Simulation summary

Crystal	Symmetry	System	experiment	Method	Remark	Result
HgGa2Se2Te2	C2	-	-	r²SCAN+rVV10	-	volume 28.7 Å³/atom
Zn7S3SeTe3	R3m	-	-	DFT-PBEsol	-	calculated band gap 0.27 eV
rutile IrO2	-	+2% [110] uniaxial strain	-	DFT (r2SCAN)	-	electron-phonon coupling constant λ 0.171; electrons' mean free path at 300 K 14.45 nm
BaSrGe2O6	Fm-3m	-	-	DFT (r2SCAN)	-	lattice constant a 7.724 Å; density 6.721 g/cm³; mean distance to the nearest neighbour 2.091 Å
Na3In3SeS5	P31m	-	-	hybrid DFT (HSE06)	-	calculated band gap 2.74 eV
Mg2GeO4	Fd-3m	-	volume 10.01 Å³/atom (diffraction)	PBEsol+D3(BJ)	-	volume 10.0 Å³/atom
WPd3	I4/mmm	-	-	rev-vdW-DF2	-	lowest optical phonon at the zone centre (negative if imaginary) 119.4 cm⁻¹
NaCaAsO4	I-4	-	-	SevenNet-l3i5 (machine-learned potential)	-	lowest optical phonon at the zone centre (negative if imaginary) 112.2 cm⁻¹
Ag2PbGeS2Se2	C2	-	-	DFT-PBEsol	-	volume 23.4 Å³/atom
Tl2H2I3Br	Fmm2	(001) plane strained biaxially by -1%	-	hybrid DFT (HSE06)	-	calculated smallest direct gap 2.829 eV
BaAl2SnO6	P-3m1	-	-	r²SCAN+D3(BJ)	-	energy of formation -2.51 eV/atom
ordered Hf0.5Zr0.5H2	P4/mmm	-	-	OFR2	-	density of states within about 0.4 eV of the Fermi level 0.209 states/eV per atom; energy of mixing from ZrH2 and HfH2 in the I4/mmm structure -1.240 meV/atom
Ba2AuO2F	R-3m	-	-	DFT (r2SCAN)	-	energy of formation -2.52 eV/atom
IrAlS	Pmn2_1	-	-	MS2	-	energy of formation -0.47 eV/atom
CaGeO3	Cmcm	on the lattice of CaSnO3	-	hybrid DFT (HSE06)	-	calculated smallest direct gap 2.960 eV
Ti3Mo	Immm	-	-	DFT-PBEsol	-	lowest optical phonon at the zone centre (negative if imaginary) 84.20 cm⁻¹
SrB2PtO6	R-3	(11-20) plane strained biaxially by +2%	-	DFT-PBEsol	-	static permittivity 9.1
ordered ScZr0.5Ti0.5Ag4	I4/mmm	-	-	DFT (r2SCAN)	without LO-TO splitting	top optical phonon 235 cm-1
Cu2TeBr6	R-3	-	-	HSE06+D3	-	lowest optical phonon at the zone centre (negative if imaginary) 38.13 cm⁻¹
ScPt6Al	P4/mmm	-	-	DFT (r2SCAN)	-	density 16.93 g/cm³; mean distance to the nearest neighbour 2.753 Å; lattice constant a 3.945 Å; lattice constant c 7.831 Å; mean distance from the Al site to its 12 nearest neighbours 2.757 Å
Mg2Pd3Sb	P-3m1	(0001) plane strained biaxially by +2.4%	-	HSEsol	-	density of states within about 0.2 eV of the Fermi level 0.296 states/eV per atom; mean in-plane stress, positive in tension 4.452 GPa
AgHg2AlTe4	I-42m	-	-	hybrid DFT (HSE06)	-	energy of formation -0.39 eV/atom
rock-salt GaN	Fm-3m	-	GaN (P63mc): volume 11.52 Å³/atom (diffraction)	PET-OMat-S+D3(BJ) (machine-learned potential)	-	volume 9.5 Å³/atom
Ge4C	R3m	(0001) plane strained biaxially by +2%	-	AM05	-	density of states within about 0.2 eV of the Fermi level 0.109 states/eV per atom
CsKAg2O4	C2	-3% biaxial strain in the (001) plane	-	hybrid DFT (HSE06)	-	calculated band gap 2.80 eV
YSc2InN	P4/mmm	+0.75% [110] uniaxial strain	-	DFT-PBEsol	-	volume 18.8 Å³/atom
BaPt2As	I-42d	-1% [110] uniaxial strain	-	PET-OMat-S (machine-learned potential)	-	volume 28.5 Å³/atom
SnGe2	P-3m1	-	-	DFT (r2SCAN)	-	lattice constant a 4.233 Å; lattice constant c 10.38 Å; density 5.445 g/cm³; mean distance to the nearest neighbour 2.512 Å
CO2	C2	-1% biaxial strain in the (001) plane	unstrained CO2 (Pa-3): volume 14.82 Å³/atom (150 K, diffraction)	DFT-PBEsol	-	volume 9.0 Å³/atom
magnetite (Fe3O4)	Fd-3m	at 10 GPa	Fe3O4 (Fd-3m) at ambient pressure: ordered moment 3.82 μB (single crystal, for Fe, 298 K, A (tetrahedral) site, 1.2% Ti, room temperature uncertain)	r²SCAN+rVV10	doubtful: the run may have ended in a false, metastable or unconverged electronic or spin state	largest spin moment on one atom 3.941 μB
cubic BAs	F-43m	-2% uniaxial strain along [001]	unstrained BAs (zinc blende, F-43m): smallest direct gap 4.12 eV (300 K, spectroscopic ellipsometry)	DSH	-	calculated smallest direct gap 3.925 eV
BeCdSeTe	Pmm2	-	-	DFT-PBEsol	-	lowest optical phonon at the zone centre (negative if imaginary) 64.05 cm⁻¹